With r2SCAN+rVV10, we obtain for C6H4N10S2Zn in C2/c an absolute value of eQV_zz/h at the sulfur nucleus of 33.5 MHz and a frequency of the uppermost S NQR line of 16.8 MHz.
With r2SCAN+rVV10, we obtain for LaMgBi2 in P4/mmm a La-5d N(E_F) per eV per La atom of 0.64, a La-4f N(E_F) per eV per La atom of 0.15, a Bi-6s N(E_F) per eV per Bi atom of 0.019 and a Bi-6p N(E_F) per eV per Bi atom of 0.47.
With r2SCAN, we obtain for La2Pd4AuZn3 in P-4m2 an unscreened Drude plasma energy of 4.21 eV, a lowest volume plasmon energy E_p of 10.37 eV, a localised surface plasmon Q factor (−ε_1/ε_2) for 633 nm light of 0.58, a solar absorptance α_s (opaque) of 37 %, a visible transmittance T_vis at a film thickness of 10 nm of 34 % and an energy width ΔE of the hyperbolic window of 0.00 eV.
Calculations on MnAu3Zn in P21/m with r2SCAN yield a stiffness matrix element C11 of 185 GPa, a stiffness matrix element C12 of 83.1 GPa, a stiffness matrix element C13 of 125 GPa, a stiffness matrix element C22 of 183 GPa, a stiffness matrix element C23 of 105 GPa and a stiffness matrix element C33 of 184 GPa.
With r2SCAN+rVV10, we obtain for V2Se3 in C2/m an E_above_hull of 158 meV/atom, an E_coh of 4.45 eV atom⁻¹ and a ρ of 5.57 g/cm³.
With r2SCAN, we obtain for CsAg(SeO4)2 in C2/m a VB1–VB2 splitting of 0.09 eV.
With r2SCAN, we obtain for Na5MnS4 in Pmmn a DOS effective mass m_d* of the conduction band of 2.5 m_e, an effective density of states in the conduction band at 300 K of 9.7e+19 cm⁻³, an energy separation to the next conduction band of the same spin of 0.00 eV, a ΔE from CBM to opposite-spin CBM of 1.92 eV, a valence-band hole effective mass of 2.1 m_e and a density-of-states mass m_d* for holes of 2.6 m_e.
Calculations on Ta2Ru3Pt2 in C2/m with r2SCAN yield an interband ε_2 at 0.5 eV of 105, an interband ε_2 at 0.75 eV of 77, an interband ε_2 at 1 eV of 55, an interband ε_2 at 1.25 eV of 45, an interband ε_2 at 1.5 eV of 40 and an interband ε_2 at 2 eV of 29.
With r2SCAN, we obtain for LuAu3 in Pmmn a stiffness matrix element C44 of 48.9 GPa, a stiffness matrix element C55 of 25.5 GPa and a stiffness matrix element C66 of 30.2 GPa.
Calculations on TiWB in Fmmm with r2SCAN yield a bulk resistivity times mean free path along the axis where the product is largest of 16.1 ×10⁻¹⁶ Ω m².
Calculations on TlSbO3 in P-31c with r2SCAN+rVV10 yield a DOS effective mass m_d* of the conduction band of 3.9 m_e, an effective density of states in the conduction band at 300 K of 1.9e+20 cm⁻³, a ΔE to next CB of 0.05 eV, a valence-band hole effective mass of 0.83 m_e, a density-of-states mass m_d* for holes of 0.83 m_e and an effective valence band density of states (300 K) of 1.9e+19 cm⁻³.
Calculations on Pd8Sb3 in R-3c with r2SCAN yield a L* value of 80, a colour parameter a* of -1, a b* (CIELAB color) of 8 and a C* value in CIELAB color space of 8.
With r2SCAN, we obtain for Pd2AgAu in I4/mmm a reflectance at 450 nm of 50 %, a reflectance at 550 nm of 57 %, a reflectance at 633 nm of 59 % and a reflectance at 650 nm of 60 %.
With r2SCAN, we obtain for Ta3GaB2 in P63/mmc a mean Bader charge on tantalum atoms of 1.38 e, a mean Bader charge on gallium atoms of -0.71 e and a mean Bader charge on boron atoms of -1.71 e.
Calculations on RhTaO4 in Cmmm with r2SCAN yield an interband absorption onset energy of 1.42 eV, a solar absorptance α_s (opaque) of 75 %, a visible transmittance T_vis at a film thickness of 10 nm of 69 %, an energy width ΔE of the hyperbolic window of 0.00 eV and an avg. Im ε_inter for λ from 800 to 2500 nm of 0.40.
With r2SCAN+U, we obtain for Ca2MoF8 in C2/m an electron effective mass along b of 0.66 m_e.
With r2SCAN, we obtain for La3Rh2 in R-3c a reflectance at 450 nm of 47 %, a reflectance at 550 nm of 49 %, a reflectance at 633 nm of 48 % and a reflectance at 650 nm of 49 %.
Calculations on La2NiSnO6 in R-3 with HSE06 yield a computed minimum direct band gap of 4.75 eV and a computed fundamental gap including spin–orbit effects of 4.75 eV.
Calculations on Cs3KCu2As2 in Pm with r2SCAN+rVV10 shifted to the HSE06 gap yield an index of refraction at 27° to the a-axis for a wavelength of 589 nm of 2.65, a principal index of refraction at λ = 589 nm with vibration direction 47° from c of 3.04 and a refractive index at 589 nm for light polarized along b of 3.42.
With r2SCAN, we obtain for BiPaV2O8 in I-4m2 a magnetic moment per atom of 0.17 μ_B/atom.
Calculations on HoMo3B7 in Pnma with r2SCAN yield a cell volume per atom of 9.9 Å3/atom. Experiment gives it a volume of 9.96 Å³/atom (diffraction).
With r2SCAN, we obtain for Li4TeS in P4/mmm an electron mass m* in the basal (ab) plane of 0.40 m_e and a m_e* along c of 0.36 m_e.
With r2SCAN, we obtain for Au2SbSe in Cm an ε′(633 nm) of 9.0 and an imaginary part of the dielectric function at 633 nm of 13.
With r2SCAN, we obtain for Sr3Ga4O9 in P-1 an electron effective mass at 22° from the normal to the ac plane of 0.37 m_e, an electron effective mass at 26° from the a axis of 0.40 m_e and an effective electron mass at 34° to the ab-plane normal of 0.40 m_e.